{"compound": "Sr5Ca", "space_group": "P4/mmm", "method": "PET-MAD-S 1.6 (machine-learned potential)", "remark": "doubtful: it relaxed to a cell whose proportions differ from the given one's by over 8%", "heat of formation [eV atom⁻¹]": 0.0}
{"compound": "Zr4PdAu(110)", "space_group": "P4/mmm", "system": "film thickness 4.7 Å", "method": "DFT-PBEsol", "electron work function [eV]": 4.0}
{"compound": "Pb6SnS7", "space_group": "Immm", "system": "neutral Cu interstitial defect, 28 atoms per supercell, pure elements as reference", "method": "MACE-MPA-0 (machine-learned potential)", "formation enthalpy [eV]": 0.7}
{"compound": "Ta3Ru4Al(110)", "space_group": "P4/mmm", "system": "film thickness 10.8 Å", "method": "DFT-PBEsol", "mean density of states in a window of roughly ±0.2 eV centred on EF [states/eV per atom]": 0.691}
{"compound": "KSrBrI2", "space_group": "Cmcm", "system": "S at the Br position, 16.7% S doping", "method": "HISS", "theoretical ε(lowest unoccupied) − ε(highest occupied) [eV]": 2.473, "net spin magnetization integrated over the cell [Bohr magnetons]": 1, "largest local magnetic moment (spin contribution) [Bohr magnetons]": 0.811}
{"compound": "orthorhombic AgInS2(100)", "system": "film thickness 14.0 Å", "method": "vdW-DF2", "theoretical direct band gap [eV]": 0.728, "experiment": "bulk AgInS2 (Pna21): band gap 1.98 eV (300 K, polarized electroreflectance)"}
{"compound": "LaPdNi3B", "space_group": "P6/mmm", "system": "neutral La vacancy (18-fold site), 36 atoms/cell", "method": "HSE12", "mean density of states in a window of roughly ±0.4 eV centred on EF [states/eV per atom]": 0.206}
{"compound": "Al6C3N2", "space_group": "R-3m", "system": "Bi at the Al position (next to 3 C), substituted fraction x = 1/18", "method": "rSCAN", "theoretical ε(lowest unoccupied) − ε(highest occupied) [eV]": 0.000}